First-principles data

HSE06@PBE run on GaAl3B2As6 in P1 finished: computed bandgap energy = 1.37 eV
PW91 run on AgRhO2 in P63/mmc, (10-10) surface, 13.2 Å film (remark: doubtful: the gap is so narrow that the bands may be crossed or inverted) finished: computed bandgap energy = 0.14 eV [expt.: AgRhO2 (R-3m): optical gap = 1.7 eV (the onset of absorption, at an unstated temperature, by diffuse reflectance, on a powder in KBr)]
B3LYP run on TaAlN₂O in Cc, no. 9 finished: computed bandgap energy = 4.62 eV
DFT-PBEsol run on GaIn₅SbAs₅ in Cm, no. 8 finished: computed bandgap energy = 0.00 eV